Computed values

compound & space group & case & theory & remark & result & observed \\
\hline
Ba2ZrTiSe6 & Pmm2 & - & LDA & doubtful: the k-mesh, or the interpolation on it, may be too coarse & density of electronic states g(E) within roughly 0.2 eV on either side of the Fermi level 0.166 states/eV per atom & - \\
Sr2HfSnO6 & Fm-3m, no. 225 & - & r2SCAN & - & computed E_gap 4.86 eV & - \\
B2NP & Cmm2, no. 35 & - & r2SCAN+D3(BJ) & - & maximum distance from B to its first-shell neighbors 1.550 Å & - \\
zinc-blende AlP & F-43m & +3% biaxial strain in the (111) plane & GW (G0W0@PBE) & - & computed E_gap 2.11 eV & unstrained AlP (F-43m): band gap = 2.4 eV (300 K) \\
ordered Hf0.25Zr0.5Ti0.25O2 & Cm, no. 8 & at 8 gigapascals & PBE & - & directionally averaged hole effective mass (harmonic mean) 2.916 m_e & - \\
In2PAs & F-43m & - & PBE+rVV10L & doubtful: it includes the strain energy of another functional's geometry & enthalpy of formation -0.19 eV/atom & - \\
TiCrTe2 & P-3m1, no. 164 & - & MACE-MPA-0 (machine-learned potential) & doubtful: it relaxed to a cell whose proportions differ from the given one's by over 8% & lowest zone-centre optic mode frequency (negative when imaginary) 119.0 cm⁻¹ & - \\
L12 Fe3Pt & - & - & EAM (force field) & - & V/N 11.9 Å^3/atom & volume = 12.97 Å³/atom (diffraction) \\